DFT results

crystal	space group	system	theory	remark	result	measured
GaAl4N5	Immm	-	TASK	-	computed Eg^dir 5.313 eV	-
orthorhombic CuPdBiSe₃	P2₁2₁2₁, no. 19	(010)-oriented surface, 4.0 Å thin film	HISS	-	computed Eg^dir 1.002 eV	-
tetragonal CsAlTe₂	I4/mcm, no. 140	(100)-oriented surface, 9.0 Å thin film	LAK	-	computed Eg^dir 2.932 eV	-
orthorhombic Cs₃AuGe₄	Pmmn, no. 59	-	r2SCAN+D3(BJ)	-	computed Eg^dir 1.224 eV	-
monoclinic In₃GaN₂As₂	Cm, no. 8	(010)-oriented surface, 5.7 Å thin film	HISS	-	computed Eg^dir 1.692 eV	-
monoclinic Cd₂SnBr₆	C2/m, no. 12	-	HSE06+D3	-	computed Eg^dir 3.632 eV	-
trigonal InGaSeTe	P3m1, no. 156	isolated sheet, 3-layer stack	TASK	-	computed Eg^dir 0.884 eV	-
monoclinic Sn₂PtSe₆	C2/m, no. 12	-	DFT-HSE06	-	computed Eg^dir 1.595 eV	-
monoclinic Bi₂Sb₄SeTe₈	Cm, no. 8	isolated sheet, number of layers: 1	rev-vdW-DF2	-	computed Eg^dir 0.962 eV	-
NaMg2AlS4	I-42m	(100) surface, 15.0 Å film	r2SCAN+rVV10	-	computed Eg^dir 2.762 eV	-
rhombohedral Ga₂PAs	R3̄m, no. 166	-	r2SCAN+rVV10	-	computed Eg^dir 1.241 eV	GaP0.5As0.5 (alloy, F-43m): smallest direct gap = 2.04 eV (polycrystal, 1e+17 carriers per cm³, 300 K, electroreflectance)
monoclinic Ag₂PbBr₄	C2/m, no. 12	(110)-oriented surface, 12.7 Å thin film	HISS	-	computed Eg^dir 3.939 eV	-
monoclinic In₃GaSe₃S	Pm, no. 6	-	HSE06+D3(BJ)	-	computed Eg^dir 1.398 eV; hole eff. mass (directional harmonic avg.) 0.308 m₀	-
triclinic AuGaTe₃	P1̄, no. 2	-	mTASK	doubtful: the gap is so narrow that the bands may be crossed or inverted	computed Eg^dir 0.332 eV	-
SrSn5Te6	C2/m	(010) surface, 13.5 Å film	DFT-HSE06	-	computed Eg^dir 1.020 eV	-
tetragonal AgPbSeF	P4/nmm, no. 129	-	DFT-HSE06	-	computed Eg^dir 2.394 eV	-
orthorhombic Al₂BP₃	Imm2, no. 44	(100)-oriented surface, 5.4 Å thin film	DFT-HSE06	-	computed Eg^dir 1.034 eV	-
TlPtAsO6	P312	-	DFT-r2SCAN	-	computed Eg^dir 0.857 eV	-
triclinic Re₂SSeTe₂	P1̄, no. 2	isolated sheet, 3-layer stack	HISS	-	computed Eg^dir 1.667 eV; hole eff. mass (directional harmonic avg.) 1.025 m₀	-
trigonal CdZn₂S₂Te	P3m1, no. 156	(112̄0)-oriented surface, 4.1 Å thin film	DFT-HSE06	-	computed Eg^dir 3.276 eV	-
orthorhombic Ga₅PAs₃Sb	Imm2, no. 44	-	HSE03	-	computed Eg^dir 0.951 eV	-
monoclinic Sr₃Al₂Ge₄	C2/m, no. 12	(110)-oriented surface, 3.9 Å thin film	DFT-r2SCAN	-	computed Eg^dir 0.282 eV	-
α-cristobalite silicon(IV) oxide	-	(101)-oriented surface, 4.1 Å thin film	DFT-HSE06	doubtful	computed Eg^dir 7.284 eV	bulk SiO2 (P42/mnm): optical gap = 8.75 eV (single crystal, 290 K, optical absorption threshold)
tetragonal Hg₂SnSiAs₄	I4̄, no. 82	(100)-oriented surface, 15.0 Å thin film	DFT-PBEsol	-	computed Eg^dir 0.604 eV	-